HSE06+D3(BJ) run on In3GaP3As [Amm2, No. 38] finished: calculated energy band gap = 1.3 eV
LDA run on CdCuO2 [P3m1, No. 156] finished: net magnetization = 0.0 μB/atom
PBEsol run on YTaO4 [Pmn21, No. 31] (remark: doubtful) finished: reciprocal of the direction-averaged inverse hole effective mass = 4.705 mₑ
PBE run on ZnCdTe2 [P4/mmm] finished: calculated energy band gap = 0.0 eV
SevenNet-0 (machine-learned potential) run on PtNiGeSi [Pmn21], +3% uniaxial strain along [010] finished: V/N = 14 Å³/atom
PBE run on MnS [Cmc21, No. 36], -2.25% uniaxial strain along [100] finished: longest S bond length in the first coordination shell = 2.375 angstrom, mean strain normal to the load axis = 0.731 %
r2SCAN run on GaSe, sheet finished: electron affinity (EA) = 3.6 eV
PBEsol run on Sr2ZrTiO6 [Amm2, No. 38] (remark: without LO-TO splitting) finished: highest-frequency Γ mode without LO–TO splitting = 769 1/cm
PBEsol run on Si5C4Ge [P3m1], at 12 GPa (remark: doubtful: the cell's symmetry or starting geometry may have kept it from a lower structure) finished: near-Fermi-level density of states (DOS, window half-width ≈ 0.2 eV) = 0.172 states/eV per atom
PBE run on Cu3Ni3In2Sb2 [Pmm2, No. 25] (remark: doubtful: it includes the strain energy of another functional's geometry) finished: ΔHf = 0.0 eV per atom
PET-OMAD-S (machine-learned potential) run on Ta2WMoAl12 [Pmmm, No. 47], +4.5% shear strain between [001] and [010] finished: energy relative to the unstrained structure = 8.525 meV/atom, shearing stress (τ) = 3.947 GPa
MACE-MPA-0 (machine-learned potential) run on γ-TiAl [P4/mmm, No. 123] finished: ΔHf = -0.4 eV per atom; vs experiment: formation enthalpy = -72.7 kJ/mol
PBE run on ReMn2Cu3Al6 [C2/m, No. 12], +4.5% uniaxial strain along [001] finished: calculated energy band gap = 0.0 eV
PET-OMat-S+D3(BJ) (machine-learned potential) run on Hf2ZrTiS8 [P2/m, No. 10], +1.5% uniaxial strain along [010] (remark: without LO-TO splitting) finished: highest-frequency Γ mode without LO–TO splitting = 342 1/cm
PET-OMAD-S (machine-learned potential) run on Li2S [Pnma] finished: V/N = 14 Å³/atom; vs experiment: Li2S (Fm-3m): volume = 15.62 Å³/atom (diffraction)
PET-MAD-S 1.6 (machine-learned potential) run on SnC7 [R3] finished: ΔHf = 1.5 eV per atom
r2SCAN run on WMoC2 [Pmm2], -0.8% uniaxial strain along [010] (remark: doubtful) finished: σ (uniaxial, tension positive) = -4.784 GPa
PBEsol run on ZrVTe8 [P422, No. 89], -0.5% uniaxial strain along [110] finished: V/N = 28 Å³/atom
PBE0 run on ordered Hf0.5Ti0.5O2 [P4/mmm, No. 123], on the lattice of HfZrO4 finished: calculated smallest valence-to-conduction band gap at the same k-point = 3.537 eV
optB86b-vdW run on awaruite (Ni3Fe) finished: near-Fermi-level density of states (DOS, window half-width ≈ 0.2 eV) = 0.783 states/eV per atom, Fermi velocity averaged over the Fermi surface = 3.061 10⁵ m/s, spin polarization near EF = -61.25 %, modulus of rigidity (Hill average) = 102.0 GPa, Hill Young's modulus EH = 263.4 GPa, elastic stiffness c11 = 295.9 GPa; vs experiment: C11 = 246 GPa (298 K)
LDA run on Ge4NF4Cl, two-dimensional (2D) nanosheet finished: calculated smallest valence-to-conduction band gap at the same k-point = 3.231 eV
PBE run on La2AlFeO6 [P4/mmm] finished: ΔHf = -2.8 eV per atom
MACE-MPA-0 (machine-learned potential) run on ordered Mg0.5Zn0.5Se [P3m1, No. 156] finished: elastic stiffness c44 = 16.55 GPa, Poisson's ratio (Voigt–Reuss–Hill average) = 0.324, polycrystalline longitudinal sound velocity = 4.347 km s⁻¹, transverse wave speed cT in a polycrystalline solid = 2.220 km s⁻¹, Debye temperature from elastic wave velocities = 251.5 K
PBE run on Be7Dy3Mn2 [R-3m, No. 166] finished: lattice parameter a = 5.128 angstrom, c-axis length = 22.14 angstrom
PBEsol run on ScInN2 [R-3m], +3% biaxial strain in the (10-10) plane finished: lowest ω_opt(Γ) (< 0 if imaginary) = 97.82 1/cm
PBEsol run on Ge2SSe [R-3m] finished: ΔHf = -0.3 eV per atom
PBEsol run on Sr2Mg3As2O2 [I4/mmm] (remark: doubtful) finished: reciprocal of the direction-averaged inverse hole effective mass = 0.400 mₑ
HSE06@PBE run on Ga5AlP6 [P31m, No. 157] finished: calculated energy band gap = 2.2 eV
r2SCAN run on InGaNSb [Pmm2, No. 25] finished: mass per unit volume = 6.323 g cm⁻³, mean NN distance = 2.219 angstrom, lattice parameter a = 3.306 angstrom, b-axis length = 4.221 angstrom, c-axis length = 6.029 angstrom, mean N-site bond distance (CN = 4) = 2.125 angstrom
rev-vdW-DF2 run on Sn4S3Se5 [Cm], -1.5% biaxial strain in the (010) plane finished: lattice parameter a = 24.56 angstrom, b-axis length = 3.829 angstrom, c-axis length = 6.477 angstrom, mass per unit volume = 5.459 g cm⁻³, mean NN distance = 2.647 angstrom, shortest S–neighbor distance in the first coordination shell = 2.596 angstrom
r2SCAN run on Ni3CuIn2 [P-6m2, No. 187], at 12 GPa finished: near-Fermi-level density of states (DOS, window half-width ≈ 0.2 eV) = 0.465 states/eV per atom
HSE06@PBE run on KNaTe [Pnma, No. 62], on the lattice of KNaSe finished: calculated smallest valence-to-conduction band gap at the same k-point = 3.629 eV